Computed values

The neutral Na vacancy in Fe2Na2OSe2 (I4/mmm, no. 139) (35-atom cell) was studied in hybrid DFT (HSE06), where its net spin moment of the cell equals 39.02 μB and its largest spin moment on one atom equals 3.557 μB.
Within MS1, a neutral Se-on-Mn antisite defect (7-fold site) in manganese selenide (R-3m, no. 166) (24-atom cell) (remark: not the ground state) is found to have a density of states within about 0.4 eV of the Fermi level of 0.427 states/eV per atom, a spin polarisation near the Fermi level of 16.87 %, a net spin moment of the cell of 47.23 μB and a largest spin moment on one atom of 4.288 μB.
Within DD-RSH-CAM, Zn substituting for Te (4-fold site) in Ga2Te5 (I4/m) (1 in 20) is found to have a calculated widest gap near the Fermi level of 1.536 eV and a calculated gap between filled and empty levels of 1.536 eV. In experiments on Ga2Te5 (I4/m), the smallest direct gap is 1.36 eV (film, optical absorption corrected for scattering).
Within DFT (r2SCAN), a neutral Br vacancy (site 2 of 2) in CsNaPb2Br6 (R3) (30-atom cell) is found to have a calculated widest gap near the Fermi level of 1.827 eV and a calculated gap between filled and empty levels of 0.883 eV.
Within hybrid DFT (HSE06), the (110) surface of MgZrN2 (I41/amd) (11.0 Å film) is found to have a mean distance to the nearest neighbour of 2.126 Å, a distance between the film's outermost nuclei of 9.293 Å and a shortest distance between two atoms of 2.065 Å.
Within DFT (r2SCAN), the (100) surface of Ag2Te2Se (C2/m) (10.4 Å film) is found to have a surface energy of 0.39 J/m2.
Within MN12-L, TaAg (Pm-3m) is found to have a calculated band gap of 0.00 eV.
Within r2SCAN+rVV10, Te substituting for P (site 2 of 4) in Ga3Al4P4As3 (R3m) (1 in 12) (remark: doubtful: it includes the strain energy of another functional's geometry) is found to have a substitution energy of 1.55 eV.